Simulation summary

tin [#96]; r²SCAN; density: 6.324 g/cm³; mean distance to the nearest neighbour: 2.873 Å; lattice constant a: 6.834 Å; lattice constant c: 8.009 Å; mean distance from the Sn site to its 4 nearest neighbours: 2.883 Å; vs observed: Sn (β, white, I41/amd): density = 7298 kg/m³ (298 K)
C5H4P2O3Te2 [P-1]; rVV10; volume: 15.1 Å³/atom
C16H28N2S2Zn [#5]; HSE06+D3; density: 1.358 g/cm³; mean distance to the nearest neighbour: 1.163 Å; lattice constant a: 21.75 Å; lattice constant b: 6.253 Å; lattice constant c: 17.24 Å; β of the conventional cell: 127.9 °
Al1 Ni5 Se2 [#139]; r²SCAN+rVV10; theoretical band gap: 0.00 eV
Ag3 Ru1 Sc4 [#123]; PBEsol; bulk modulus: 103 GPa
Cr1 Fe1 H1 [#51]; r²SCAN; density of states within about 0.2 eV of the Fermi level: 0.727 states/eV per atom
monoclinic hafnia, biaxially strained by -0.75% in the (001) plane; GW (G0W0@PBE); theoretical band gap: 5.67 eV; vs observed: unstrained HfO2 (monoclinic, P21/c): band gap = 5.8 eV
Sn3Mg2Se2Te3 [Immm], -0.75% biaxial strain in the (001) plane; PBEsol; volume: 27.0 Å³/atom
C14H4S12 [#2], -3% (001) biaxial strain, out-of-plane dimension fixed; mTASK; mean electron mass: 2.24 m_e
Pb2 Pd2 U1 [#139]; MACE-MPA-0 (machine-learned potential) (remark: doubtful: it relaxed to a cell whose proportions differ from the given one's by over 8%); volume: 23.8 Å³/atom
Er1 K1 O2 [#166]; PET-OMat-S (machine-learned potential); volume: 16.0 Å³/atom; vs observed: volume = 15.78 Å³/atom (diffraction)
CaTiF6 [Fm-3m], on the lattice of CaWF6; LAK; theoretical smallest direct gap: 5.357 eV
C3 S8 [#2], under 1.5 GPa pressure; rVV10; volume: 19.0 Å³/atom; vs observed: C3 S8 (P-1) at ambient pressure: volume = 20.98 Å³/atom (diffraction)
FePt2 [I41/amd], spins alternating (110) planes; PBEsol; density of states within about 0.4 eV of the Fermi level: 1.210 states/eV per atom; largest spin moment on one atom: 3.080 μB; energy relative to the ferromagnetic start: 159.4 meV per Fe atom
molybdenum(VI) oxide [#63], +1% strain applied along the [010] axis; r²SCAN+rVV10; lattice constant a: 3.749 Å; lattice constant b: 14.10 Å; lattice constant c: 3.729 Å; density: 4.851 g/cm³; mean distance to the nearest neighbour: 1.793 Å; shortest distance from Mo to its first shell of neighbours: 1.669 Å; vs observed: unstrained MoO3 (Pnma): density = 4.7 g/cm³ (given as relative density)
pyrochlore lanthanum zirconate, biaxially strained by +1% in the (001) plane; LDA; theoretical band gap: 3.91 eV
Fe1 Ga1 Sn1 Zr6 [#174]; LDA; density of states within about 0.2 eV of the Fermi level: 1.145 states/eV per atom
MnGa2Al6 [P-62m]; BLYP (remark: doubtful: it includes the strain energy of another functional's geometry); energy of formation: -0.05 eV/atom
ordered Ge0.75Sn0.25 [#225]; r²SCAN-L; density of states within about 0.2 eV of the Fermi level: 0.615 states/eV per atom
ordered IrAl0.5In0.5O4 [#2]; LDA (remark: doubtful: it includes the strain energy of another functional's geometry); energy of formation: -1.74 eV/atom
Cu1 Fe1 Ir6 [#123], -3.6% strain applied along the [110] axis; rVV10; density of states within about 0.2 eV of the Fermi level: 1.401 states/eV per atom; spin polarisation near the Fermi level: 16.33 %; largest spin moment on one atom: 2.345 μB; energy relative to the unstrained cell: 23.09 meV/atom; uniaxial stress, positive in tension: -15.03 GPa
copper metavanadate [#2], +2% strain applied along the [001] axis; r²SCAN; largest spin moment on one atom: 0.665 μB; energy relative to the unstrained cell: 0.993 meV/atom; uniaxial stress, positive in tension: 1.258 GPa; vs observed: CuV2O6 (P-1): ordered moment = 0.72 μB (for Cu, assuming one of two possible magnetic structures, extrapolated to 0 K, by neutron diffraction, on a powder)
Au2 Ga1 Pd1 Sc4 [#166]; WC; density of states within about 0.2 eV of the Fermi level: 0.732 states/eV per atom
Mn1 O8 Sc2 Te1 [#65], ferromagnetically ordered; HSE06; onset of strong absorption (10 per μm): 3.607 eV; reflectance at 589 nm: 15.01 %; refractive index at 589 nm: 2.265; extinction coefficient at 589 nm: 0.000; refractive index at 193 nm: 2.075; extinction coefficient at 193 nm: 0.945